Computed values

formula & space group & system & theory & result & lab value \\
\hline
Ni & Fm-3m & - & PBEsol & lattice parameter a 3.461 Å; density 9.402 g cm⁻³; ⟨dNN⟩ 2.447 Å; shortest Ni–X distance (X any atom) 2.447 Å & a = 3.524 Å (face-centered cubic, 300 K), density 8.902 g/cm³ (cubic close-packed, 298 K) \\
Ni-Ag-Cu compound Ni2AgCu3 & Pm & - & PBEsol & lattice parameter a 4.409 Å; b 2.589 Å; cell length c 6.257 Å; density 9.670 g cm⁻³; ⟨dNN⟩ 2.486 Å; cell angle beta (conventional cell) 91.05 deg & - \\
GaN5O14 & I-4 & +1.5% biaxial strain in the (001) plane & r2SCAN+D3(BJ) & lattice parameter a 9.325 Å; cell length c 5.678 Å; density 2.447 g cm⁻³; ⟨dNN⟩ 1.266 Å; shortest bond length from Ga to its first coordination sphere 1.879 Å; longest Ga bond length in the first coordination shell 1.879 Å & unstrained GaN5O14 (I-4): a = 9.277, c = 6.115 Å (single crystal, 298 K, single-crystal X-ray diffraction) \\
Cr2VAs2I2 & C2/m & +2.4% uniaxial strain along [001] & PBEsol & lattice parameter a 13.45 Å; b 3.780 Å; cell length c 6.941 Å; density 5.834 g cm⁻³; ⟨dNN⟩ 2.548 Å; shortest bond length from As to its first coordination sphere 2.441 Å & - \\
cinnabar-type HgTe & - & at 1 GPa & PBEsol & lattice parameter a 4.461 Å; cell length c 10.11 Å; density 9.382 g cm⁻³; ⟨dNN⟩ 2.740 Å; shortest bond length from Hg to its first coordination sphere 2.740 Å; longest Hg bond length in the first coordination shell 3.056 Å & HgTe (F-43m) at ambient pressure: density 8.079 g/cm³ (single crystal, 290 K) \\
AsHTe3 & R-3 & at 0.5 GPa & PBE+D3(BJ) & lattice parameter a 7.145 Å; cell length c 15.21 Å; density 6.795 g cm⁻³; ⟨dNN⟩ 2.374 Å; shortest bond length from As to its first coordination sphere 2.871 Å; longest As bond length in the first coordination shell 2.929 Å & - \\
Ru-Co-Sn-Al compound RuCoSnAl & P4mm & -2% biaxial strain in the (001) plane & PBE & lattice parameter a 3.038 Å; cell length c 6.117 Å; density 8.992 g cm⁻³; ⟨dNN⟩ 2.602 Å; shortest bond length from Ru to its first coordination sphere 2.594 Å; longest Ru bond length in the first coordination shell 3.227 Å & - \\
sodium iron tin oxide Na2FeSnO4 & Pmn2_1 & - & PBE+U & lattice parameter a 6.899 Å; b 6.360 Å; cell length c 5.648 Å & - \\